DFT results

crystal & symmetry & functional & volume [Å³/atom] & experiment \\
\hline
AlAsB3N2P & Cm, no. 8 & PET-OMat-S (machine-learned potential) & 15.7 & - \\
Ti5Te2Se2 & C2/m & PET-OMat-S (machine-learned potential) & 20.0 & - \\
CdCl2 & R-3m & CHGNet 0.3.0+D3(BJ) (machine-learned potential) & 25.9 & volume = 24.94 Å³/atom (diffraction) \\
ZrO2 & P42/nmc & DFT-r2SCAN & 11.3 & volume = 11.16 Å³/atom (diffraction) \\
AuCo3Sn4 & P2/m, no. 10 & PET-OMat-S (machine-learned potential) & 18.6 & - \\
cubic AgBiCs2I6 & - & DFT-PBEsol & 42.5 & - \\
HfO2 & P42/nmc & SevenNet-0 (machine-learned potential) & 11.3 & HfO2 (P21/c): volume = 11.53 Å³/atom (diffraction) \\
ordered W0.75Mo0.25 & Immm, no. 71 & SevenNet-l3i5 (machine-learned potential) & 16.1 & - \\